First-principles data

AM05 run on hafnium orthosilicate (space group F-43m), -2.4% uniaxial strain along [110] finished: average volume per atom = 23.0 A^3/atom [lab value: unstrained HfSiO4 (I41/amd): volume = 10.73 Å³/atom (diffraction)]
PBEsol run on Ta-Mo compound Ta2Mo5 (space group R-3m), -1% biaxial strain in the (10-10) plane finished: mean density of states in a window of roughly ±0.2 eV centred on EF = 0.459 states/eV per atom, E_strain = 4.374 meV per atom, average in-plane stress (σxx + σyy)/2 (tensile > 0) = -4.229 GPa